compound, space group, case, functional, remark, result, experimental value
Al5CaRh, P4/mmm, -, PBEsol, -, bulk modulus B_0 87 GPa, -
Al2Ga3P4Sb, R3m, -, SOGGA, -, volume 22 A^3/atom, -
NaLaRuH6, F-43m, +2.25% shear strain between [001] and [110], PBEsol, -, computed min. direct gap 2.380 eV, -
AlRu3Ti2, P4/mmm, -, SevenNet-l3i5 (machine-learned potential), -, volume 14 A^3/atom, -
omega-Nb, P6/mmm, -, HSE06, -, volume 18 A^3/atom, Nb (Im-3m): volume 18.56 Å³/atom (diffraction)
ordered Cd0.5Hg0.5O, P4/mmm, -, r²SCAN, -, computed band gap 0.0 eV, -
EuMn2Sb2, P3m1, -, vdW-DF2, -, volume 28 A^3/atom, EuMn2Sb2 (P-3m1): volume 27.71 Å³/atom (diffraction)
Mn3Pt2, P4/mmm, +1% uniaxial strain along [100], PBEsol, not the ground state; doubtful, magnetic moment 1.8 μB/atom, -
In2NiPdTi2Zn2, P-4m2, -, HISS, -, frequency of the lowest Γ-point optical mode (negative values denote imaginary frequencies) 27.05 cm⁻¹, -
BiCl6K2Li, R3, -, LDA (VWN), -, computed band gap 3.7 eV, -
Hf2TaC3, P-3m1, -, LDA, -, DOS within ~0.2 eV of E_F 0.234 states/eV per atom, -
Ta4CuGa, I422, -, PBEsol, -, second-order elastic constant C33 362.8 GPa; second-order elastic constant C44 127.4 GPa; ν_H 0.276; longitudinal sound speed in the polycrystalline material 4.932 km/s; S-wave velocity of the polycrystalline material 2.743 km/s; Debye temperature derived from elastic moduli 360.4 K, -